crystal, space group, system, observed, method, result
Mg2Zn2SiGeO8, Imm2, -, -, DFT (PBEsol), a 5.773 Å; lattice constant b 5.847 Å; lattice parameter c 8.209 Å; D_calc 4.891 g/cm3; mean nearest-neighbour distance 1.821 Å
Ga2AlN3, P3m1, P3m1 order with 17% unlike pairs, -, DFT (PBEsol), a 3.158 Å; lattice parameter c 15.37 Å; D_calc 5.215 g/cm3; mean nearest-neighbour distance 1.920 Å
CaCdGe, P-62m, -, "a = 7.306, c = 4.479 Å (hexagonal P-62m, powder XRD)", DFT (r2SCAN), a 7.316 Å; lattice parameter c 4.475 Å; D_calc 5.407 g/cm3; mean nearest-neighbour distance 2.885 Å
Fe2CoNi, I-4m2, [110] axis strained uniaxially by +2.4%, -, DFT (PBEsol), a 3.512 Å; lattice parameter c 7.076 Å; D_calc 8.726 g/cm3; mean nearest-neighbour distance 2.457 Å; shortest Co–neighbor distance in the first coordination shell 2.457 Å; distance from Co to its farthest first-shell neighbor 2.510 Å